Simulation summary

PET-OMat-S (machine-learned potential) run on Pb3Si2 (space group R-3m) finished: volume = 33 Å³ per atom
GFN1-xTB (tight binding) run on δ-TiN finished: volume = 9 Å³ per atom; vs measured: volume 9.49 Å³/atom (diffraction)
vdW-DF2 run on Co2CuIn (space group P4/mmm) finished: volume = 15 Å³ per atom
GGA-PBEsol run on orthorhombic perovskite BaTiO3 finished: volume = 13 Å³ per atom; vs measured: volume 12.85 Å³/atom (diffraction)
r2SCAN meta-GGA run on MgAu2Ga (space group P4/mmm) finished: volume = 17 Å³ per atom; vs measured: MgAu2Ga (P63/mmc): volume 17.91 Å³/atom (297 K, diffraction)
GGA-PBEsol run on TiHf2Nb3C3 (space group R3) finished: volume = 14 Å³ per atom
PET-MAD-S 1.6 (machine-learned potential) run on MgScHf (space group I4mm) finished: volume = 23 Å³ per atom
SevenNet-l3i5 (machine-learned potential) run on MnHgSeTe (space group Cm) (remark: doubtful) finished: volume = 31 Å³ per atom
SevenNet-0 (machine-learned potential) run on Pd2CuSn (space group Fmmm) finished: volume = 16 Å³ per atom
rev-vdW-DF2 run on ZrSnS4 (space group P2/m) finished: volume = 23 Å³ per atom
PET-OMat-S (machine-learned potential) run on Zn4TeS3 (space group P63mc) finished: volume = 22 Å³ per atom
GGA-PBEsol run on HfSc3Ni2 (space group Fmm2) finished: volume = 18 Å³ per atom
r2SCAN meta-GGA run on GaAl2B2Sb5 (space group R3m), -1.5% [0001] uniaxial strain finished: volume = 24 Å³ per atom
MS-B86bl run on MgLaPd2 (space group R-3m) finished: volume = 22 Å³ per atom
r2SCAN meta-GGA run on In3Al3NP5 (space group P3m1) finished: volume = 21 Å³ per atom
DFT-LDA run on Rb2ZnGeTe4 (space group I-42m) finished: volume = 32 Å³ per atom
r2SCAN meta-GGA run on CuGa2S3Br (space group Cm) finished: volume = 22 Å³ per atom
GGA-PBEsol run on ordered Mg0.6Zn0.4O (space group R-3m) finished: volume = 9 Å³ per atom
r2SCAN meta-GGA run on Ca2Fe3CoSi2P2 (space group C2) finished: volume = 14 Å³ per atom
GGA-PBEsol run on TaGaF6 (space group Fm-3m) finished: volume = 23 Å³ per atom
GGA-PBEsol run on AlN (space group F-43m) finished: volume = 10 Å³ per atom; vs measured: AlN (P63mc): volume 10.43 Å³/atom (diffraction)
rMS-RPBEl run on GaAl4N5 (space group I-4), at 2.5 GPa finished: volume = 11 Å³ per atom
SCAN+rVV10 run on Sc3CoAl3Ge2 (space group P-62m), biaxial ε∥ = +0.5%, (10-10) plane finished: volume = 17 Å³ per atom
rSCAN run on Ta6CN5 (space group P-31m) finished: volume = 11 Å³ per atom